formula	space group	system	theory	result	expt.
TiO2	-	(001)-oriented film, about 9 Å thick, with S for the outermost O	LDA	calculated band gap 1.85 eV	-
SnPtS2Se2	C2/m, #12	free-standing 2D crystal, 1 layer	PBE+D3(BJ)	ionization energy 5.92 eV	-
MoSi2-type Ti2Pd	I4/mmm	-	GGA-PBEsol	volume 15.6 Å³/atom	volume 16.00 Å³/atom (diffraction)
ordered CoNiSi3.5Ge0.5	Fmm2, #42	neutral Si monovacancy (site 3 of 5), 24-atom cell, from the pure elements	GGA-PBE	formation energy 1.97 eV	-